PBEsol predicts that BeK<sub>2</sub>P<sub>2</sub>Rb<sub>2</sub> [R3m, rhombohedral] (remark: doubtful) has an average high-frequency dielectric constant of 4.484 and a static refractive index n(0) averaged over directions of 2.118.

PBEsol predicts that α-zinc diphosphide (uniaxial ε_[001] = -2.25%, ε<sub>⊥</sub> = 0) (remark: doubtful) has an average high-frequency dielectric constant of 10.39 and a static refractive index n(0) averaged over directions of 3.223. Experiment gives unstrained ZnP2 (P41212) a refractive index of 3.115 (single crystal, at 632.8 nm, along c, 293 K).

r2SCAN+D4 predicts that F<sub>6</sub>InLa [Fm-3m, cubic] has an average high-frequency dielectric constant of 1.960, a static refractive index n(0) averaged over directions of 1.400 and a birefringence Δn (n<sub>e</sub> − n<sub>o</sub>) of 0.000.

r2SCAN+D4 gives ordered Mg<sub>0.5</sub>Cd<sub>0.5</sub>Se [P-4m2, tetragonal] (+0.75% (100) biaxial strain) an average high-frequency dielectric constant of 5.208 and a static refractive index n(0) averaged over directions of 2.282.

PBEsol gives Na2CdSnSe2S2 [C2] an average high-frequency dielectric constant of 5.096 and a static refractive index n(0) averaged over directions of 2.257.

r2SCAN gives Tl2In2BrCl5 [P1] an average high-frequency dielectric constant of 3.914 and a static refractive index n(0) averaged over directions of 1.978.

r2SCAN+D3(BJ) gives AsBrSr<sub>2</sub> [C2/m, monoclinic] an average high-frequency dielectric constant of 5.092 and a static refractive index n(0) averaged over directions of 2.256.

PBEsol gives AuInO<sub>6</sub>Sc<sub>2</sub> [P-1, triclinic] an average high-frequency dielectric constant of 5.832 and a static refractive index n(0) averaged over directions of 2.415.

r2SCAN predicts that ordered Mg<sub>0.5</sub>Hg<sub>0.5</sub>I [P6<sub>3</sub>/mmc, hexagonal] has an average high-frequency dielectric constant of 3.468, a static refractive index n(0) averaged over directions of 1.862 and a birefringence Δn (n<sub>e</sub> − n<sub>o</sub>) of -0.153.

PBEsol predicts that rock-salt lead(II) telluride (remark: doubtful) has an average high-frequency dielectric constant of 29.96 and a static refractive index n(0) averaged over directions of 5.473. Experimentally, PbTe (Fm-3m) has an electronic permittivity of 31.8 and a refractive index of 5.66 (at 10000 nm, 300 K).

PBEsol gives SnC [P42/mnm] (-0.5% uniaxial strain along [001]) (remark: doubtful) an average high-frequency dielectric constant of 9.493 and a static refractive index n(0) averaged over directions of 3.081.

PBEsol predicts that ordered GaP<sub>0.2</sub>As<sub>0.8</sub> [R3m, rhombohedral] (remark: doubtful) has an average high-frequency dielectric constant of 13.23, an orientation-averaged phonon thermal conductivity at 300 K of 29.27 W/(m·K), a lattice contribution to the thermal conductivity normal to the c axis at 300 K of 31.88 W/(m·K), a κ<sub>L</sub>,c(300 K) of 24.06 W/(m·K), a lattice thermal conductivity (κ<sub>xx</sub> + κ<sub>yy</sub> + κ<sub>zz</sub>)/3 at 300 K with one isotope per element of 29.81 W/(m·K) and a static refractive index n(0) averaged over directions of 3.637. When GaP0.2As0.8 (alloy, F-43m) is measured, the thermal conductivity is 0.2 W/(cm K) (polycrystal, 273 K, Te-, Se- or Si-doped, n = 2-4e18 cm-3).

SOGGA11 gives Ga<sub>2</sub>MgO<sub>6</sub>Sn [P-3m1, trigonal] (remark: doubtful) an average high-frequency dielectric constant of 3.679 and a static refractive index n(0) averaged over directions of 1.918.

PBEsol gives Cd<sub>5</sub>MgTe<sub>7</sub>Zn [R3m, rhombohedral] (remark: doubtful) an average high-frequency dielectric constant of 8.447 and a static refractive index n(0) averaged over directions of 2.906.

PBEsol predicts that phosphorus pentaselenide [Fdd2, orthorhombic] has an average high-frequency dielectric constant of 7.616 and a static refractive index n(0) averaged over directions of 2.760.

LDA gives At<sub>2</sub>Cs<sub>2</sub>ORb<sub>2</sub> [I4/mmm, tetragonal] (remark: doubtful) an average high-frequency dielectric constant of 3.411 and a static refractive index n(0) averaged over directions of 1.847.